According to r²SCAN, a (11-20) slab of Ni2BaGe in R-3m (8.2 Å thick layer) has an average nearest-neighbour interatomic distance of 2.527 angstrom, a z_max − z_min of the slab's atomic positions of 7.319 angstrom and a minimum nearest-neighbour distance of 2.327 angstrom.

At the N12 level, CsRbPb2Bi2 in Imm2 shows a theoretical band-gap energy of 0.30 eV.

According to r²SCAN, a neutral hydrogen interstitial defect (H(i)) in Al3PAs2 in I-4m2 (30-atom supercell, referenced to the pure elements) has a defect formation energy of 2.07 eV.

According to HSE06, a (1 0 0) slab of NiEuGe3 in I4mm (4.3 Å thick layer) has a theoretical band-gap energy of 0.00 eV. Experimentally, bulk NiEuGe3 (I4mm) has a band gap of 0 eV (metallic, no gap).

According to PET-MAD-S 1.6 (machine-learned potential), a neutral radium-site vacancy (V(Ra)) in SnAg2RaSe4 in I222 (32-atom supercell, referenced to the pure elements) has a defect formation energy of 5.98 eV.

At the SevenNet-l3i5 (machine-learned potential) level, TiZrHf2Ba4S12 in I4mm shows a Γ-point frequency of the computational cell's topmost phonon branch of 460.1 1/cm.

According to HSE06, a (1 1 0) slab of SnAuAg in F-43m (11.3 Å thick layer) has a theoretical band-gap energy of 0.00 eV.

According to HSE06, a phosphorus atom occupying an oxygen lattice site (P(O)) (next to 4 La) in Zr2La2O7 in Fd-3m (1 in every 28 substituted) has a theoretical largest spacing between adjacent energy levels near the Fermi level of 2.760 eV, a theoretical E_gap (HOMO-LUMO) of 1.474 eV, a net μ_spin per cell of 1 μB and a largest atomic spin magnetic moment of 0.336 μB.

At the HSE06 level, an aluminum atom occupying a tin lattice site (Al(Sn)) (site 3 of 5) in Sn5Ge9 in Imm2 (1 in every 10 substituted) shows a density of electronic states g(E) within roughly 0.4 eV on either side of the Fermi level of 0.131 states/eV per atom.

At the LDA level, a germanium atom occupying an indium lattice site (Ge(In)) (site 1 of 5) in GaIn5PSb5 in Cm (1 in every 15 substituted) (remark: doubtful: it includes the strain energy of another functional's geometry) shows a substitutional energy of 0.78 eV.

At the HSE06 level, neutral niobium on the aluminum site (Nb(Al)) in AlV3Nb2 in R-3m (simulation box of 24 atoms) shows a density of electronic states g(E) within roughly 0.4 eV on either side of the Fermi level of 0.761 states/eV per atom.

At the PBEsol level, a neutral La vacancy (site 2 of 3) in La3YO6 in P-6m2 (30-atom cell) (remark: doubtful: the moment doesn't fit the electron count, so bands are partly filled on this k-mesh) shows a net μ_spin per cell of 2.458 μB and a largest atomic spin magnetic moment of 0.203 μB.

According to rVV10, a two-dimensional structure of Bi2Sb2Se3Te3 in P2/m (1L nanosheet) has an E_f of -0.14 eV atom⁻¹.

According to r²SCAN+D3(BJ)-ATM, a sheet of Ca3Cu2O4Br2 in I4/mmm (2 layers) has a cleavage energy Ecl of 0.26 J/m2.

According to optB88-vdW, a neutral tin-site vacancy (V(Sn)) in Sn4Ru4Sr3 in I-42m (simulation box of 33 atoms) has a density of electronic states g(E) within roughly 0.4 eV on either side of the Fermi level of 0.727 states/eV per atom.

According to r²SCAN+rVV10, a cadmium atom occupying an indium lattice site (Cd(In)) (4-fold site) in a sheet of In2ZnS4 (1 in every 8 substituted) (remark: doubtful) has a work function Φ of 5.82 eV.